Simulation summary

Task: estimate the HSE06 result for Hf_Zr in ZrPd2Cu intermetallic (#59) (1 out of 8).
Answer: density of states within about 0.4 eV of the Fermi level 0.332 states/eV per atom

Q: What does vdW-DF-C09 give for Ca_Hf in 1T-HfTe2 (1 out of 9) (remark: doubtful: it includes the strain energy of another functional's geometry)?
A: The substitution energy is -0.24 eV.

Task: estimate the SevenNet-0 (machine-learned potential) result for Hf2CN4 (#164).
Answer: formation energy -1.20 eV per atom

Task: estimate the PET-MAD-S 1.6 (machine-learned potential) result for V_Al (q = 0) in RuCu3Al8 intermetallic (#221) (24-atom simulation cell, with respect to the elemental phases).
Answer: formation energy 2.31 eV

Q: What does r2SCAN+SOC give for CaLa4Y intermetallic (#123) (remark: doubtful: it includes the strain energy of another functional's geometry)?
A: The formation energy is 0.02 eV per atom.

Q: What does r²SCAN give for a (010)-oriented surface of YAlN2 (yttrium aluminum nitride) (#33) (10.5 Å thick)?
A: The ionization energy is 4.01 eV.

Task: estimate the PBEsol result for Pd3Ag4 (Immm).
Answer: formation energy -0.04 eV per atom

Q: What does HSE06 give for a free-standing 2D crystal of GeSe (#166) (4 layers thick)?
A: The electron effective mass is 0.27 electron masses.

Task: estimate the r²SCAN result for CdHgZn6Se8 (cadmium mercury zinc selenide) (#8).
Answer: formation energy -0.73 eV per atom

Task: estimate the PBEsol result for a (0001)-oriented surface of NiSnSb (nickel tin antimonide) (#166) (14.1 Å thick).
Answer: density of states within about 0.2 eV of the Fermi level 0.576 states/eV per atom

Task: estimate the r²SCAN result for a (10-10)-oriented surface of Mg3Y3Au2Cu intermetallic (#189) (6.5 Å thick).
Answer: mean distance to the nearest neighbour 2.818 Å, distance between the film's outermost nuclei 4.961 Å and shortest distance between two atoms 2.645 Å

Q: What does LDA give for a (0001)-oriented surface of Pd3In intermetallic (#194) (6.8 Å thick) (remark: doubtful: it includes the strain energy of another functional's geometry)?
A: The surface energy is 1.68 J/m².

Task: estimate the r2SCAN+D3(BJ) result for c-Hf3N4.
Answer: calculated widest gap near the Fermi level 1.356 eV and calculated gap between filled and empty levels 1.356 eV
When it is measured, the band gap is 2.05 eV (soft X-ray absorption and emission spectroscopy).

Q: What does OFR2 give for As_Al in Co2FeAl intermetallic (#225) (1 out of 8)?
A: The density of states within about 0.4 eV of the Fermi level is 0.321 states/eV per atom, the spin polarisation near the Fermi level is 18.97 %, the net spin moment of the cell is 41.99 μB and the largest spin moment on one atom is 2.824 μB.

Task: estimate the LDA result for P substituting for Zn in ilmenite-type ZnSnO3 (R-3) (25% P).
Answer: calculated widest gap near the Fermi level 0.533 eV and calculated gap between filled and empty levels 0.000 eV
As measured, undoped ZnSnO3 (R-3) has an optical gap of 3.7 eV (at an unstated temperature, by optical absorption).

Task: estimate the HISS+SOC result for a (001)-oriented surface of BaSiF6 (#225) (12.8 Å thick).
Answer: calculated smallest direct gap 9.452 eV

Task: estimate the HSE06 result for a (11-20)-oriented surface of YCaSeS (#160) (7.9 Å thick).
Answer: work function 2.38 eV

Q: What does vdW-DF-cx give for a (101)-oriented surface of SrMg4 intermetallic (#87) (12.8 Å thick) (remark: doubtful: it includes the strain energy of another functional's geometry)?
A: The surface energy is 0.95 J/m².

Q: What does r2SCAN+rVV10 give for V_O (q = 0) in Ba3SnO (barium tin oxide) (#74) (30-atom simulation cell, with respect to the elemental phases)?
A: The formation energy is 6.65 eV.

Q: What does WC give for Mg3In2Ga3 (C2/m)?
A: The density of states within about 0.4 eV of the Fermi level is 0.388 states/eV per atom.

Task: estimate the HSE06 result for V_Te (q = 0) in BaPdTe (barium palladium telluride) (#194) (24 atoms/cell).
Answer: calculated widest gap near the Fermi level 0.272 eV and calculated gap between filled and empty levels 0.272 eV

Q: What does r2SCAN+D3(BJ) give for S_P (site 4 of 4) in Al3In3P4As2 (#156) (1 out of 12) (remark: doubtful: it includes the strain energy of another functional's geometry)?
A: The substitution energy is 0.29 eV.

Q: What does BEEF-vdW give for PdNiSn2 (P-3m1)?
A: The density of states within about 0.2 eV of the Fermi level is 0.515 states/eV per atom and the mean Fermi velocity is 7.257 10⁵ m/s.

Q: What does PBEsol give for normal spinel Ga2MnO4 (remark: not the ground state; doubtful)?
A: The hole mass (harmonic mean over directions) is 0.794 m_e.

Q: What does rev-vdW-DF2 give for Cd substituting for In (site 4 of 5) in Ag9In5 (P3m1) (20% Cd)?
A: The density of states within about 0.4 eV of the Fermi level is 0.318 states/eV per atom.

Task: estimate the PET-OMat-S (machine-learned potential) result for Sr4Pt2Pd intermetallic (#166).
Answer: bulk modulus 39 GPa

Task: estimate the HSE06 result for Al_Zn in Rb2CaZn2S4 (rubidium calcium zinc sulfide) (#12) (1 out of 8).
Answer: calculated widest gap near the Fermi level 3.373 eV and calculated gap between filled and empty levels 0.000 eV

Q: What does r²SCAN give for a (11-20)-oriented surface of ordered GaP0.4Sb0.6 (#160) (4.1 Å thick)?
A: The calculated smallest direct gap is 1.829 eV.
Experiment gives GaP0.4Sb0.6 (alloy, zinc blende, F-43m) a band gap of 1.04 eV (film, 300 K, spectroscopic ellipsometry).

Q: What does rVV10 give for P_i (q = 0) in Zr5P2Se4 (#12) (33 atoms/cell)?
A: The density of states within about 0.4 eV of the Fermi level is 0.382 states/eV per atom.

Task: estimate the HSE06 result for Cd4HgO5 (C2/m) (remark: doubtful).
Answer: calculated smallest direct gap 0.613 eV

Q: What does vdW-DF3-opt1 give for a (100)-oriented surface of BaCaZnBi2 intermetallic (#36) (7.1 Å thick)?
A: The electron affinity is 3.41 eV.

Task: estimate the r²SCAN result for Hg substituting for Zn (site 2 of 2) in ZrPd5Zn4 (P4/mmm) (1 in 16).
Answer: lattice constant a 3.042 Å, lattice constant c 16.16 Å, mean distance from the doped site to its 8 nearest neighbours 2.730 Å and change in volume per atom 1.391 %